Within HSE06, the zirconium tin sulfide ZrSnS4 (P21, #4) is found to have a computed largest energy gap near the Fermi level of 1.541 eV and a computed energy gap between occupied and unoccupied states of 1.541 eV. Ca3NSb (P63/mmc, #194) was studied in LDA, where its computed largest energy gap near the Fermi level equals 0.594 eV and its computed energy gap between occupied and unoccupied states equals 0.594 eV. the zirconium tungsten nitride Zr3WN6 (Cmc21, #36) was studied in RS-DDH, where its computed largest energy gap near the Fermi level equals 2.355 eV and its computed energy gap between occupied and unoccupied states equals 2.355 eV. A neutral H vacancy (site 1 of 2) in H4O4P2Zn (Pmma, #51) (44-site supercell) was studied in HSE06+D3(BJ), where its computed largest energy gap near the Fermi level equals 2.978 eV, its computed energy gap between occupied and unoccupied states equals 2.978 eV, its total magnetization of the cell equals 1 μ_B and its max. atomic spin moment ms equals 0.269 μ_B. A Fe-for-Al substitution in scandium aluminum nitride ScAl2N3 (I-4m2, #119) (on 1 of 10 sublattice sites) was studied in CAM-B3LYP, where its computed largest energy gap near the Fermi level equals 6.014 eV, its computed energy gap between occupied and unoccupied states equals 6.014 eV, its total magnetization of the cell equals 5 μ_B and its max. atomic spin moment ms equals 3.861 μ_B. A neutral In vacancy (site 3 of 3) in a sheet of In7GaSe8 (32-atom cell) was studied in PBEsol, where its computed largest energy gap near the Fermi level equals 0.796 eV and its computed energy gap between occupied and unoccupied states equals 0.000 eV. Within rMS-RPBEl, Na substituting for Cu in chalcopyrite CuGaS2 (I-42d) (1 in 10) is found to have a computed largest energy gap near the Fermi level of 1.147 eV and a computed energy gap between occupied and unoccupied states of 1.147 eV. Measurements on undoped CuGaS2 (chalcopyrite, I-42d) find a band gap of 2.43 eV. Within HSE06, substitutional Ni (site 1 of 3) in open-framework Si (Si24) (on 1 of 36 sublattice sites) (remark: doubtful) is found to have a computed largest energy gap near the Fermi level of 0.426 eV. Experimentally, undoped Si (orthorhombic o-Si24 (CAS zeolite type), Cmcm) has a band gap of 1.3 eV (quasidirect, approximate).